| Crystal | Symmetry | System | Theory | Remark | Result | measured |
|---|---|---|---|---|---|---|
| monoclinic Li3PSe3S | Cm, no. 8 | - | PET-OMat-S+D3(BJ) (machine-learned potential) | - | bulk modulus 33 GPa | - |
| monoclinic Sn5S7Se3 | Cm, no. 8 | 2D slab, number of layers: 2 | vdW-DF-cx | doubtful | electron affinity 5.32 eV | - |
| orthorhombic Sr2ZnS3 | Pnma, no. 62 | - | DFT (PBE) | - | energy of formation -1.66 eV/atom | - |
| Ti2HfCN2 | Imm2 | (010) surface, 8.7 Å film | RPBE | doubtful: it includes the strain energy of another functional's geometry | surface energy 1.19 J/m2 | - |
| MgO | Fm-3m | (110) surface, 14.9 Å film | DFT (PBE) | - | theoretical band gap 2.12 eV | bulk MgO (rock salt, Fm-3m): band gap 7.83 eV |
| orthorhombic GeSiO4 | C2221, no. 20 | N on the O site (N_O) (site 2 of 2), 12.5% N doping | DFT (PBE) | - | net spin moment of the cell 1 μB | - |
| (110)-oriented cubic ZnTe surface | F-43m, no. 216 | t_film = 17.5 Å | HSE06@PBE | - | theoretical band gap 2.20 eV | bulk ZnTe (F-43m): band gap 2.39 eV (2 K) |
| (010)-oriented orthorhombic Ta2O5 surface | Cmmm, no. 65 | t_film = 13.0 Å | DFT (PBE) | doubtful: it includes the strain energy of another functional's geometry | surface energy 0.59 J/m2 | - |
| MgScAlO4 | R3m | (11-20) surface, 8.2 Å film | r2SCAN meta-GGA | - | electron affinity 1.58 eV | - |
| hexagonal NbSiC2 | P63mc, no. 186 | - | PET-MAD-S 1.6 (machine-learned potential) | - | bulk modulus 200 GPa | - |
| trigonal WSSe | P-3m1, no. 164 | 2D slab, 1 monolayer | r2SCAN+rVV10 | doubtful: it includes the strain energy of another functional's geometry | energy of formation -0.71 eV/atom | - |
| fcc Ru | - | neutral vacancy (Va_Ru), supercell of 27 atoms | DFT (PBEsol) | - | density of states within about 0.4 eV of the Fermi level 1.053 states/eV per atom | - |
| tetragonal PtSe | P42/mmc, no. 131 | Sb on the Se site (Sb_Se), 1 in every 16 substituted | optB88-vdW | - | density of states within about 0.4 eV of the Fermi level 0.439 states/eV per atom | - |
| (001)-oriented fcc Fe surface | Fm-3m, no. 225 | t_film = 14.0 Å | DFT (PBE) | not the ground state | largest spin moment on one atom 2.719 μB | - |
| monoclinic BiSbSe2Te | P2/m, no. 10 | 2D slab, 1 monolayer | PET-OMat-S+D3(BJ) (machine-learned potential) | - | cleavage energy 0.36 J/m2 | - |
| hexagonal WMoTe4 | P-6m2, no. 187 | neutral vacant Te site (Va_Te) (next to 3 W), supercell of 24 atoms | rVV10 | - | theoretical gap between filled and empty levels 0.150 eV | - |
| PbF2 | R-3m | Bi substituting for Pb, under -3% of biaxial strain in the (111) plane, 12.5% Bi | DFT (PBEsol) | - | lattice constant a 4.041 Å; lattice constant c 10.61 Å; mean distance from the doped site to its 8 nearest neighbours 2.418 Å; change in volume per atom 0.322 % | - |
| tetrataenite (NiFe) | - | (101) face, t_film = 8.2 Å | revPBE | doubtful: it includes the strain energy of another functional's geometry | surface energy 1.97 J/m2 | - |
| AgAl | P3m1 | - | DFT (PBEsol) | - | density of states within about 0.4 eV of the Fermi level 0.314 states/eV per atom | - |
| monoclinic Bi2Sb4Se3Te6 | C2/m, no. 12 | 2D slab, 1 monolayer | r2SCAN+D4 | - | ionization energy 5.20 eV | - |
| MgAl2 | P-3m1 | (0001) surface, 7.2 Å film | DFT (PBEsol) | - | density of states within about 0.2 eV of the Fermi level 0.604 states/eV per atom | - |
| (010)-oriented monoclinic GeSi2N4 surface | P21/m, no. 11 | t_film = 4.5 Å | DFT (PBE) | - | mean distance to the nearest neighbour 1.706 Å; distance between the film's outermost nuclei 3.665 Å; shortest distance between two atoms 1.620 Å | - |
| marcasite-type FeSe2 | Pnnm, no. 58 | neutral Se on the Fe site (Se_Fe), supercell of 24 atoms | r2SCAN meta-GGA | - | net spin moment of the cell 2 μB; largest spin moment on one atom 0.452 μB | - |
| CaAu5 | F-43m | neutral Au vacancy (16-fold site), 24-atom cell, Ca-rich | r2SCAN meta-GGA | - | defect formation energy -0.14 eV | - |
| trigonal SnSi5C6 | P3m1, no. 156 | N on the C site (N_C) (site 3 of 6), 5.56% N doping | DFT (PBEsol) | - | lattice constant a 3.156 Å; lattice constant c 15.53 Å; mean distance from the doped site to its 4 nearest neighbours 1.930 Å; change in volume per atom -0.582 % | - |
| trigonal WMoS3Se | P3m1, no. 156 | Nb on the W site (Nb_W), 1 in every 4 substituted | PBE+D3(BJ) | - | substitution energy -0.82 eV | - |
| La2CuO4 | Fmmm | - | DFT (PBEsol) | - | density of states within about 0.4 eV of the Fermi level 0.188 states/eV per atom | - |
| trigonal HfZr3CN3 | P3m1, no. 156 | - | PET-OMAD-S (machine-learned potential) | - | bulk modulus 223 GPa | - |
| SrYCoO4 | I4mm | Ba substituting for Sr, 1 in 5 | r2SCAN meta-GGA | doubtful: the average over energy may be far from the value at the Fermi level itself, and can even change the other way | density of states within about 0.4 eV of the Fermi level 0.033 states/eV per atom | - |
| CoPdGe | P4/nmm | - | r2SCAN meta-GGA | - | net moment 0.28 μB/atom | - |
| Bi3SbS6 | - | sheet | r2SCAN+D4 | doubtful | electron affinity 4.26 eV | - |
| (001)-oriented orthorhombic MoCr2Si6 surface | C222, no. 21 | t_film = 6.4 Å | vdW-DF-cx | doubtful: it includes the strain energy of another functional's geometry | surface energy 2.36 J/m2 | - |